Computed values

HSE06 predicts that antiferroelectric potassium cyanide has a calculated energy band gap of 6.91 eV.
CAM-B3LYP+SOC predicts that KAg₂PSe₄ [I-42m] has a calculated energy band gap of 4.19 eV.
evGW0@r²SCAN gives AuSnAs [R3m] a calculated energy band gap of 1.27 eV.
HSE06 gives In₆NP₄As [R3] a calculated energy band gap of 0.49 eV.
HSE06 predicts that SrAu₆F₈ [R-3] has a calculated energy band gap of 0.82 eV.
mTASK predicts that TlAgCd₂F₄Cl₂ [I4mm] (at a pressure of 1 GPa) has a calculated energy band gap of 3.86 eV.
HISS gives Hf₃S₂SeTe₃ [R3] (remark: doubtful) a calculated energy band gap of 0.54 eV.
r²SCAN+D3(BJ) gives YBiSbInO₆ [R3] (at a pressure of 2 GPa) a calculated energy band gap of 3.09 eV.
r²SCAN+D3(BJ) gives VNIBr3 [P-1] (on the lattice of VNICl3) a calculated energy band gap of 1.18 eV.
revPBE0+SOC predicts that FrKBr₂ [R-3m] (in the unit cell of FrKCl₂) has a calculated energy band gap of 6.07 eV.
PBEsol predicts that Sc₂InN₃ [I4/mmm] (under biaxial strain of +0.75% in the (001) plane) has a calculated energy band gap of 0.49 eV.
HSE12s predicts that HfTi₃ [Cmcm] has a calculated energy band gap of 0.00 eV.
r2SCAN gives YScAs₂ [R-3m] a calculated energy band gap of 0.00 eV.
rVV10 predicts that NaLiCdSnTe₄ [I-4] has a calculated energy band gap of 1.02 eV.
DD-RSH-CAM predicts that zinc-blende BeSe [F-43m] (+1.6% biaxial strain in the (110) plane) has a calculated energy band gap of 3.86 eV. Experiment gives unstrained BeSe (adamantine, F-43m) a band gap of 4.3 eV (300 K).
SCAN gives InGaSb₂Se₂Te₄ [Pm] a calculated energy band gap of 0.00 eV.
HSE06 predicts that CaPbTi₂O₆ [Pmm2] has a calculated energy band gap of 4.07 eV.
HSE06 gives CoCuAl₄ [R-3m] (in the unit cell of PtCuAl₄) a calculated energy band gap of 0.00 eV.
GW (G0W0 from r²SCAN) gives Al4CS4 [Cmc21] a calculated energy band gap of 4.03 eV.
r2SCAN gives ilmenite-type sodium niobate (+2% biaxial (0001) strain at constant perpendicular cell length) a calculated energy band gap of 4.44 eV. Experimentally, unstrained NaNbO3 (Pbcm) has a band gap of 3.28 eV (approximate).
r²SCAN+SOC gives RuAl₂ [Fddd] a calculated energy band gap of 0.16 eV. Experimentally, it has a band gap of 0.3 eV (polycrystal, 95% dense, Arrhenius fit of resistivity above 500 K).
HSE06 gives FrRbAg₂Te₂ [P-3m1] a calculated energy band gap of 1.20 eV.
HSE06 predicts that AuAg [Pmma] has a calculated energy band gap of 0.00 eV.
r²SCAN+SOC predicts that AgAl5 [P-62m] has a calculated energy band gap of 0.00 eV.